Calculated properties

Within PBEsol+DMFT, a germanium atom occupying an oxygen lattice site in hexagonal perovskite BaNiO3 (site fraction 1/18) is found to have a largest long-lived d-shell local moment in the paramagnetic state of 0.908 Bohr magnetons and a maximum instantaneous local moment of a d shell of 1.333 Bohr magnetons.

the Cu2GaAsSe4(100) surface [I-42m, No. 121] (5.7 Å thick layer) was studied in r2SCAN, where its electron affinity (EA) equals 5.7 eV.

A gallium atom occupying a nickel lattice site in Ba3NiO4 [R-3c, No. 167] (site fraction 1/4) was studied in PBEsol, where its substitution energy equals -1.4 eV.

the MnFe2Ni(11-20) surface [R-3m, No. 166] (4.9 Å thick layer) was studied in PBEsol+DMFT, where its largest long-lived d-shell local moment in the paramagnetic state equals 3.182 Bohr magnetons and its maximum instantaneous local moment of a d shell equals 3.458 Bohr magnetons.

Within r²SCAN+rVV10, Co substituting for Ga in Mg2GaSbN4 [Pmn21] (1 in 4) is found to have a total magnetic moment per cell of 4 Bohr magnetons and a maximum local spin moment of 2.733 Bohr magnetons.

A boron atom occupying a nitrogen lattice site (next to 2 Nb and 4 Ti) in Ti3Nb2C2N3 [I4/mmm, No. 139] (site fraction 1/15) was studied in HISS, where its DOS within ~0.4 eV of EF equals 0.289 states/eV per atom.

A molybdenum atom occupying a ruthenium lattice site in Ba3ZrRu2O9 [P63/mmc, No. 194] (site fraction 1/4) was studied in PBEsol+U (remark: doubtful: a missing or small moment may come from starting with too little spin, or none), where its total magnetic moment per cell equals 0.010 Bohr magnetons and its maximum local spin moment equals 0.006 Bohr magnetons.

Within LDA, the (100) surface of CsTl4I5 [Immm] (9.9 Å film) is found to have an electron affinity (EA) of 2.6 eV.

Within PBEsol, Cd3Zn2Te5 [Cm, No. 8] is found to have a wavenumber of the lowest-lying optical phonon at the Brillouin zone centre (negative if imaginary) of 33.44 cm^-1.

the V5Cr4Zn(101) surface [P4/mmm, No. 123] (11.4 Å thick layer) was studied in optPBE-vdW, where its DOS within ~0.2 eV of EF equals 1.057 states/eV per atom.

A cadmium atom occupying an indium lattice site (next to 4 P) in In3Ga3P2As4 [P3m1, No. 156] (site fraction 1/9) was studied in LDA, where its computed energy separation between the highest filled and lowest empty states equals 0.000 eV.

A bromine atom occupying a sulfur lattice site (site 1 of 2) in Hf3ZrS2Se6 [P3m1, No. 156] (site fraction 1/8) was studied in rVV10 (remark: doubtful), where its total magnetic moment per cell equals 0.454 Bohr magnetons and its maximum local spin moment equals 0.074 Bohr magnetons.

A neutral phosphorus-site vacancy in BaAuP [P-3m1, No. 164] (cell size N_atoms = 54) was studied in r²SCAN+SOC, where its DOS within ~0.4 eV of EF equals 0.212 states/eV per atom.

LiVSi2O6 clinopyroxene [C2/c, No. 15] was studied in SevenNet-0 (machine-learned potential), where its atomic volume equals 11 Å³/atom. Experiment gives LiVSi2O6 (C2/c) a volume of 10.33 Å³/atom (293 K, diffraction).

Within LDA, the NbMnRuIr(110) surface [F-43m, No. 216] (8.7 Å thick layer) (remark: doubtful: it includes the strain energy of another functional's geometry) is found to have a surface energy γ of 2.6 J/m².

Within optPBE-vdW, Mo4IrPt2Ni [Amm2, No. 38] is found to have a DOS within ~0.4 eV of EF of 0.955 states/eV per atom.